Q: What does rVV10 give for CaSe4Sn3 in Pm-3m?
A: The highest zone-centre vibration of the computed cell is 159.9 cm⁻¹.

Q: What does DFT (LDA) give for CaGe2O7Zr in C2?
A: The volume is 13.1 Å³ per atom.

Q: What does DD-RSH-CAM give for K2Li2Te4Zr in C222?
A: The calculated smallest direct gap is 2.842 eV.

Task: estimate the DFT-PBEsol result for In2N5PSi2Sr2 in P1.
Answer: static permittivity 15.4

Q: What does MACE-MPA-0 (machine-learned potential) give for Sn3Si7 in I-4m2 (on the lattice of Ge3Si7) (remark: without LO-TO splitting)?
A: The top optical phonon is 521 cm⁻¹.

Q: What does PET-OMat-S (machine-learned potential) give for CuMg2Sc in I4/mmm?
A: The elastic constant C44 is 37.14 GPa, the Poisson's ratio (Hill average) is 0.287, the longitudinal speed of sound in a polycrystal is 5.174 km/s, the transverse speed of sound in a polycrystal is 2.826 km/s and the elastic Debye temperature is 347.6 K.

Q: What does DFT-HSE06 give for Al4PtRh3 in Pmmm (at 6 GPa)?
A: The density of states within about 0.2 eV of the Fermi level is 0.178 states/eV per atom.

Task: estimate the rVV10 result for Ba2SrSiCl2 in Immm.
Answer: density of states within about 0.2 eV of the Fermi level 0.283 states/eV per atom, shear modulus (Hill average) 13.49 GPa, Young's modulus (Hill average) 34.35 GPa, Poisson's ratio (Hill average) 0.273, longitudinal speed of sound in a polycrystal 3.390 km/s and transverse speed of sound in a polycrystal 1.893 km/s

Task: estimate the DFT-r2SCAN result for CaPdAg4 in F-43m (+1% biaxial strain in the (111) plane, other dimensions held).
Answer: lowest optical phonon at the zone centre (negative if imaginary) 25.99 cm⁻¹

Q: What does DFT-r2SCAN give for AsBi2SbY4 in P2/m (on the lattice of Sc4AsSbBi2)?
A: The density of states within about 0.2 eV of the Fermi level is 0.125 states/eV per atom.

Task: estimate the DFT-r2SCAN result for Cu2GaO4Sc in P-3m1 (at 4 GPa).
Answer: mean lattice thermal conductivity at 300 K 19.00 W/(m K), lattice thermal conductivity across the c axis at 300 K 15.46 W/(m K), lattice thermal conductivity along the c axis at 300 K 26.08 W/(m K) and mean lattice thermal conductivity at 300 K with a single isotope of each element 19.34 W/(m K)

As measured, Co2FeAl (alloy, Pm-3m) has a formation enthalpy of -0.2332 eV/atom (298 K, high-temperature direct synthesis calorimetry).
Task: estimate the RPA@PBEsol result for Co2FeAl in P4/mmm (remark: doubtful: it includes the strain energy of another functional's geometry).
Answer: energy of formation -0.30 eV per atom